Task: estimate the r2SCAN+U result for spiroffite-type Co₂Te₃O₈.
Answer: shear modulus G 29.1 GPa, modulus of elasticity in tension 73.9 GPa, Poisson coefficient 0.27, density ρ 5.46 g/cm3, bulk modulus under hydrostatic loading 53.0 GPa and A^U 0.57
When it is measured, the bulk modulus is 40 GPa (powder, synchrotron X-ray diffraction in neon).

Q: What does r²SCAN give for Dy3ReO7 (C2221)?
A: The shear modulus G is 82.3 GPa, the modulus of elasticity in tension is 211 GPa, the Poisson coefficient is 0.28, the density ρ is 9.04 g/cm3, the bulk modulus under hydrostatic loading is 156 GPa and the A^U is 0.23.

Q: What does r²SCAN give for HfPtCuZn (F4̄3m)?
A: The shear modulus G is 25.1 GPa, the modulus of elasticity in tension is 71.7 GPa, the Poisson coefficient is 0.43, the density ρ is 13.5 g/cm3, the bulk modulus under hydrostatic loading is 168 GPa and the A^U is 1.9.

Task: estimate the r²SCAN result for Ba₃Zn₄Al₂ (C2/m).
Answer: shear modulus G 16.8 GPa, modulus of elasticity in tension 43.4 GPa, Poisson coefficient 0.29, density ρ 4.78 g/cm3, bulk modulus under hydrostatic loading 34.0 GPa and A^U 1.5